{"formula": "inverse Heusler Fe2CoSi", "sg": "F-43m", "case": "-0.75% biaxial strain in the (001) plane", "xc": "PBEsol+SOC", "magnetic moment per atom [μB per atom]": 1.22, "expt.": "unstrained Fe2CoSi (inverse Heusler Xa (Hg2CuTi type), F-43m): saturation moment per atom 1.248 μB"}
{"formula": "ordered Sn0.5Ge0.3Si0.2", "sg": "R3m, No. 160", "xc": "DFT-LDA", "density of states within about 0.2 eV of the Fermi energy [states/eV per atom]": 0.128}
{"formula": "Ge9C", "sg": "R3m, No. 160", "case": "+0.8% uniaxial strain along [0001]", "xc": "PET-OMAD-S (machine-learned potential)", "softest optical mode frequency at q = 0 (negative if unstable) [cm⁻¹]": 43.63}
{"formula": "InAl4P2As3", "sg": "R3m, No. 160", "xc": "MGGAC", "calculated minimum direct energy gap [eV]": 2.446}
{"formula": "ScW5", "sg": "Cmmm", "xc": "DFT (PBEsol)", "density of states within about 0.2 eV of the Fermi energy [states/eV per atom]": 0.626, "isotropic shear modulus μ (Hill approximation) [GPa]": 102.5, "Young's modulus (Voigt–Reuss–Hill average) [GPa]": 270.6, "isotropically averaged Drude plasma energy [eV]": 5.317, "directionally averaged resistivity–mean free path product [10⁻¹⁶ Ω m²]": 10.38, "νH": 0.320}
{"formula": "AgAl5", "sg": "Pmmm, No. 47", "xc": "HSE06 hybrid DFT", "density of states within about 0.2 eV of the Fermi energy [states/eV per atom]": 0.283}
{"formula": "beta-beryllium oxide", "case": "-1.2% biaxial strain in the (001) plane", "xc": "r2SCAN+rVV10", "strain energy [meV atom⁻¹]": 3.037, "half-trace of the in-plane stress tensor (compression negative) [GPa]": -5.243}
{"formula": "Pt5AlGe", "sg": "P4/mmm, No. 123", "xc": "MS-PBEl", "cell volume per atom [Å³/atom]": 15.3}
{"formula": "Cs3F2Br", "sg": "P-3m1", "case": "-1.5% biaxial strain in the (10-10) plane", "xc": "HSE06 hybrid DFT", "calculated band gap [eV]": 5.48}
{"formula": "MgTiF6 (magnesium hexafluorotitanate)", "sg": "Fm-3m, No. 225", "xc": "DFT (PBEsol)", "B0 [GPa]": 81}
{"formula": "ScCoIr2B2", "sg": "Cccm, No. 66", "case": "+1% biaxial strain in the (010) plane", "xc": "HSE06 hybrid DFT", "calculated band gap [eV]": 0.00}
{"formula": "BaPtGa", "sg": "P4/nmm, No. 129", "xc": "HISS", "density of states within about 0.2 eV of the Fermi energy [states/eV per atom]": 0.568}